Calculated properties

formula	space group	system	theory	remark	result	expt.
ScAgTe2 (scandium silver telluride)	P-42_1m	neutral Ag-site vacancy (VAg), 32-atom simulation cell	HSE06 hybrid DFT	doubtful: the run may have ended in a false, metastable or unconverged electronic or spin state	calculated gap between filled and empty levels 0.000 eV	-
Ta3Mo4 intermetallic	R-3m	(0001) surface plane, 19.5 Å thick film	vdW-DF-cx	-	work function 4.1 eV	-
Zn3Ta2O8 (zinc tantalum oxide)	C2/c	Se-on-Zn substitution (SeZn) (site 1 of 2), 1 out of 6	DD-r²SCANH	-	calculated widest gap near the Fermi level 3.951 eV; calculated gap between filled and empty levels 3.951 eV	undoped Zn3Ta2O8 (C2/c): band gap 4.5 eV (powder, UV-Vis diffuse reflectance)
ScHfN	P3m1	(11-20) surface, 4.8 Å film	r²SCAN+SOC	-	work function 3.1 eV	-
HfPtCuIn intermetallic	F-43m	neutral O at an interstitial site (O_i), 32-atom simulation cell	r2SCAN meta-GGA	-	density of states within about 0.4 eV of the Fermi level 0.304 states/eV per atom	-
VCr8 intermetallic	I4/mmm	(100) surface plane, 4.2 Å thick film	r²SCAN+rVV10	doubtful	net magnetic moment 1.7 μB per atom	-
AuCu intermetallic	Pm-3m	(110) surface plane, 4.3 Å thick film	r²SCAN+SOC	-	surface energy 1.2 J/m²	-
Ca3MgTi4O12 (calcium magnesium titanium oxide)	Pm	-	DFT (PBEsol)	-	volume 11 Å³ per atom	-
PbSnS2	R-3m	Al substituting for Sn, 1 in 7	r²SCAN+rVV10	-	substitution energy -0.5 eV	-
In4AlP2Sb3	Cm	-	r2SCAN meta-GGA	-	volume 30 Å³ per atom	-
Sc2Zr3N4 (scandium zirconium nitride)	P-3m1	(10-10) surface plane, 5.6 Å thick film	r2SCAN meta-GGA	-	calculated band gap 0.0 eV	-
TiMnRhSn	F-43m	neutral Sn vacancy, 32-atom cell, from the pure elements	MACE-MPA-0+D3(BJ) (machine-learned potential)	-	formation energy 3.2 eV	-
MgMnSi	P4/nmm	-	MACE-MPA-0 (machine-learned potential)	-	volume 16 Å³ per atom	-
Hf3ZrRu4 intermetallic	Pmmm	neutral Ru-site vacancy (VRu) (next to 8 Hf), 32-atom simulation cell	r2SCAN meta-GGA	-	density of states within about 0.4 eV of the Fermi level 0.279 states/eV per atom	-
Au3In2Bi intermetallic	Cmcm	(010) surface plane, 11.5 Å thick film	GAM	-	work function 3.9 eV	-
Rb3LiAg2Sb2 (rubidium lithium silver antimonide)	Pm	-	DFT (PBEsol)	-	volume 34 Å³ per atom	-
PdAu12Ag3	P4/mmm	neutral Au vacancy (site 4 of 5), 32-atom cell, from the pure elements	DFT (PBEsol)	-	formation energy 0.8 eV	-
Ta3Mo2 intermetallic	I4/mmm	Mn-on-Mo substitution (MnMo), 1 out of 10	PET-OMat-S (machine-learned potential)	-	substitution energy 0.0 eV	-
Rb2FeSe2O6	R-3m	Cu-on-Fe substitution (CuFe), 1 out of 4	r2SCAN meta-GGA	-	lattice constant a 5.597 Å; lattice constant c 19.45 Å; mean distance from the doped site to its 6 nearest neighbours 2.310 Å; change in volume per atom 0.042 %	-
ZrNbNO3	P2_1	(100) surface plane, 5.0 Å thick film	OFR2	doubtful: it includes the strain energy of another functional's geometry	surface energy 1.2 J/m²	-
Ru5Ir6Co intermetallic	Immm	(001) surface plane, 5.7 Å thick film	r²SCAN+rVV10	doubtful: it includes the strain energy of another functional's geometry	surface energy 3.7 J/m²	-
PtSe2Br2	C2/m	ultrathin sheet, 1 ML	r²SCAN+rVV10	-	cleavage energy 0.3 J/m²	-
Cs2IrClBr5	I4mm	(100) surface, 7.4 Å film	r²SCAN+D3(BJ)-ATM	doubtful: it includes the strain energy of another functional's geometry	surface energy 0.2 J/m²	-
CeRuSn	C2/m	-	GAM	-	density of states within about 0.2 eV of the Fermi level 2.509 states/eV per atom	-
Y3Zn intermetallic	P4/mmm	neutral Y-site vacancy (VY) (4-fold site), in the yttrium-rich limit, using a cell of 32 atoms	MACE-MPA-0 (machine-learned potential)	-	formation energy 1.8 eV	-
InNiSb (indium nickel antimonide)	F-43m	(110) surface plane, 6.6 Å thick film	HSE06 hybrid DFT	doubtful: it includes the strain energy of another functional's geometry	surface energy 0.7 J/m²	-
Cu2HgSnS2Te2	Fmm2	Zn-on-Hg substitution (ZnHg), 1 out of 4	r²SCAN+SOC	-	density of states within about 0.4 eV of the Fermi level 0.137 states/eV per atom	-
VCo5 intermetallic	Cmmm	(010) surface plane, 10.5 Å thick film	PBEsol+DMFT	-	largest lasting moment of a d shell in the paramagnet 0.729 μB; largest instantaneous moment of a d shell 1.852 μB; mass enhancement of the quasiparticles 2.013	-
AgSeO3	P2_1/m	-	DFT-LDA	-	density of states within about 0.2 eV of the Fermi level 0.709 states/eV per atom	-
TaFeGe (tantalum iron germanide)	P-62m	(10-10) surface plane, 16.1 Å thick film	PBEsol+DMFT	-	calculated band gap 0.0 eV	-
TiRuRhAl intermetallic	F-43m	Ga-on-Al substitution (GaAl), 1 out of 8	mBEEF	doubtful: it includes the strain energy of another functional's geometry	substitution energy 0.7 eV	-
TiNbVIr	F-43m	(110) surface, 8.7 Å film	HSE06 hybrid DFT	-	work function 4.5 eV	-